PBE gives CsSrI₃ (P1, triclinic) an atomic volume of 55.0 Å3/atom. PBEsol predicts that Y₄GaAlAs₆ (P3m1, trigonal) has an atomic volume of 29.3 Å3/atom. RPBE predicts that rock-salt TiN (Fm-3m) has an atomic volume of 9.8 Å3/atom. In experiments on it, the volume is 9.49 Å³/atom (diffraction). PBE gives GaAlO₃ (R32, rhombohedral) (biaxial ε_∥ = -2.4%, (101̄0) plane) an atomic volume of 9.1 Å3/atom. PBEsol gives Ta₃Si₅ (P4/mmm, tetragonal) (15 GPa) an atomic volume of 13.8 Å3/atom. PBE gives GeSi₇ (P4̄m2, tetragonal) an atomic volume of 20.9 Å3/atom. PET-OMat-S (machine-learned potential) predicts that Ru3NiRh2Al6 (Cmmm) has an atomic volume of 13.3 Å3/atom. LDA gives Na₂AlBC₂ (P6̄m2, hexagonal) (4 GPa) an atomic volume of 11.2 Å3/atom. SevenNet-0 (machine-learned potential) predicts that Sc₂InGaO₆ (R3, rhombohedral) (uniaxially strained by -3% along [0001]) has an atomic volume of 11.6 Å3/atom. PBE gives Hf₂MoCN₂ (Imm2, orthorhombic) an atomic volume of 11.5 Å3/atom. PET-OMAD-S (machine-learned potential) predicts that Pt₆SbAs (I4mm, tetragonal) has an atomic volume of 16.1 Å3/atom. LDA predicts that MoAg (Cmmm) (+1% uniaxial strain along [001]) has an atomic volume of 15.5 Å3/atom. LDA predicts that Ga2AlN3 (Immm) (-2% uniaxial strain along [100]) has an atomic volume of 8.8 Å3/atom. rigid-ion Morse (force field) gives BaCaTi₂O₆ (Imm2, orthorhombic) (biaxial ε_∥ = +1%, (001) plane) (remark: doubtful) an atomic volume of 12.3 Å3/atom. PBEsol gives YLuTa₂O₈ (P2, monoclinic) (biaxial ε_∥ = +1%, (001) plane) an atomic volume of 12.0 Å3/atom. PBEsol gives CdZnTe₂ (P3m1, trigonal) an atomic volume of 31.1 Å3/atom. LDA gives Ga₂PAs (P3m1, trigonal) an atomic volume of 21.2 Å3/atom. rigid-ion Morse (force field) gives cubic CaTiO₃ (2.5 GPa) an atomic volume of 11.2 Å3/atom. Experiment gives CaTiO3 (Pnma) at ambient pressure a volume of 11.18 Å³/atom (diffraction). r2SCAN+rVV10 gives Sn₈SiC (Imm2, orthorhombic) an atomic volume of 29.0 Å3/atom. rev-vdW-DF2 gives hexagonal Sb₄GeTe₇ an atomic volume of 31.7 Å3/atom. PBE gives Ga₄PAs₃ (P3m1, trigonal) (6 GPa) an atomic volume of 21.3 Å3/atom. PET-OMat-S (machine-learned potential) gives Fe4Co3Pt (P4/mmm) (+2% biaxial strain in the (100) plane) an atomic volume of 12.3 Å3/atom. LDA predicts that InAlO₃ (P6₃/mmc, hexagonal) has an atomic volume of 10.7 Å3/atom. SevenNet-l3i5 (machine-learned potential) gives Cu4SiCO6 (C2) (at 8 GPa) an atomic volume of 12.4 Å3/atom. optB88-vdW gives Cd₂STe (R3m, rhombohedral) an atomic volume of 30.6 Å3/atom. MACE-MPA-0 (machine-learned potential) predicts that rutile TiO2 (P42/mnm) (-1% uniaxial strain along [001]) has an atomic volume of 10.6 Å3/atom. When unstrained TiO2 (P42/mnm) is measured, the volume is 10.40 Å³/atom (diffraction). SevenNet-l3i5 (machine-learned potential) predicts that YTaO4 (P-4m2) (at 6 GPa) has an atomic volume of 11.2 Å3/atom. Measurements on YTaO4 (P2/c) at ambient pressure find a volume of 12.25 Å³/atom (diffraction). MACE-MPA-0 (machine-learned potential) gives La₂TiCoO₆ (Fm3̄m, cubic) (16 GPa) an atomic volume of 11.4 Å3/atom. PET-OMat-S (machine-learned potential) predicts that TiRuNiGa (P4mm, tetragonal) has an atomic volume of 13.7 Å3/atom. PBEsol gives SiGa (I4̄m2, tetragonal) an atomic volume of 16.5 Å3/atom. PBE predicts that GaAl₅PSb₄As (Pm, monoclinic) (biaxial ε_∥ = +1.5%, (100) plane) has an atomic volume of 27.8 Å3/atom. SevenNet-l3i5 (machine-learned potential) predicts that BaPbNb2O6 (P4/mmm) has an atomic volume of 14.1 Å3/atom.